Simulation summary

When YBiO$_{4}$ in #141 is calculated with r2SCANh, the calculated band gap is 2.28 eV.
When chalcopyrite CuBSe2 in I-42d is calculated with DFT-LDA, the calculated band gap is 1.34 eV.
When Y3AlIn2O9 in Cc is calculated with HSE06 hybrid DFT, the calculated band gap is 4.09 eV.
We ran SOGGA on Zr$_{4}$Mo in #12 and found that its calculated band gap is 0.00 eV.
When ordered PbS0.25Se0.25Te0.5 in R3m is calculated with r2SCAN+SOC, the calculated band gap is 0.67 eV.
When LaNiO$_{4}$ in #2 (-1% uniaxial strain along [001]) is calculated with HISS (remark: doubtful), the calculated band gap is 3.24 eV.
When ZrTiTe4 in P2/m (+5.4% shear strain between [010] and [100]) is calculated with rev-vdW-DF2, the calculated band gap is 0.00 eV.
We ran TASK on NiAs-type BaO and found that its calculated band gap is 3.95 eV. When BaO (Fm-3m) is measured, the band gap is 4.2 eV (single crystal).
We ran r2SCAN0 on Cd2Hg2ZnSe5 in R3m and found that its calculated band gap is 1.45 eV.
We ran PBEsol+U on Zr$_{3}$GeO$_{8}$ in #47 and found that its calculated band gap is 1.40 eV.
We ran GW (G0W0 from r2SCAN) on Mg$_{2}$SeTe in #122 (+1.5% biaxial strain in the (100) plane) and found that its calculated band gap is 3.94 eV.
When ZnHfF$_{6}$ in #225 is calculated with HSE06 hybrid DFT, the calculated band gap is 8.64 eV.
When Ti3Pt4 in I4/mmm (+0.8% uniaxial strain along [100]) is calculated with HSEsol, the calculated band gap is 0.00 eV.
When Cs$_{2}$Ga$_{2}$BrCl$_{5}$ in #1 (-1% biaxial strain in the (001) plane) is calculated with HSE12s, the calculated band gap is 4.88 eV.
We ran r2SCAN-L on Ta$_{3}$MoAsP$_{3}$ in #38 and found that its calculated band gap is 0.00 eV.
When B1 ZrN (-0.8% biaxial strain in the (110) plane) is calculated with HSE06 hybrid DFT, the calculated band gap is 0.00 eV. When unstrained ZrN (Fm-3m) is measured, the band gap is 0 eV (a metal, no gap).
We ran HSE03 on PdCu$_{3}$ in #194 and found that its calculated band gap is 0.00 eV. Experiment gives PdCu3 (Fm-3m) a band gap of 0 eV (a metal, no gap).
We ran PBEsol+DMFT on TaTi$_{2}$AlB in #123 and found that its calculated band gap is 0.00 eV.
When Mg$_{4}$ZnSe$_{5}$ in #160 (-1.5% uniaxial strain along [1-100]) is calculated with HISS, the calculated band gap is 3.38 eV.
When Ga2Al2Te5Se in Cm is calculated with DD-r2SCANH, the calculated band gap is 1.58 eV.
We ran HSE06 hybrid DFT on Hf$_{4}$CuGeC$_{2}$ in #187 and found that its calculated band gap is 0.00 eV.
When LaAgSi in #109 (on the lattice of LaZnSi) is calculated with HSE03, the calculated band gap is 0.00 eV.
We ran r2SCAN+D3(BJ)-ATM on BeLiVO4 in I-4 (+1.5% biaxial strain in the (100) plane) and found that its calculated band gap is 3.99 eV.
We ran HSE06 hybrid DFT on AgGaCl$_{3}$Br in #1 (+1% uniaxial strain along [100]) and found that its calculated band gap is 4.66 eV.
When cubic AlAs (+3% uniaxial strain along [110], other dimensions held) is calculated with optB88-vdW, the calculated band gap is 1.43 eV. Experimentally, unstrained AlAs (F-43m) has a band gap of 2.2 eV (298 K).
When Ta$_{2}$HfMoP$_{4}$ in #156 is calculated with vdW-DF3-opt1, the calculated band gap is 0.00 eV.
We ran r2SCAN0 on HgZn4S5 in I-4 (+1.6% biaxial strain in the (001) plane) and found that its calculated band gap is 3.40 eV.
When RbC$_{2}$N$_{2}$Br in #12 (-1.5% biaxial strain in the (001) plane) is calculated with evGW@r2SCAN, the calculated band gap is 9.31 eV.
When zinc blende CdS in #216 is calculated with HSE03, the calculated band gap is 1.92 eV. As measured, it has a band gap of 2.4 eV (zincblende, 300 K, direct).
When Ga$_{4}$P$_{2}$AsSb in #156 (+1% uniaxial strain along [1-100]) is calculated with r2SCAN meta-GGA, the calculated band gap is 0.00 eV.
We ran GGA-PBEsol on ZnSeF in #5 and found that its calculated band gap is 1.40 eV.
When NbVP in #189 is calculated with MGGAC, the calculated band gap is 0.00 eV.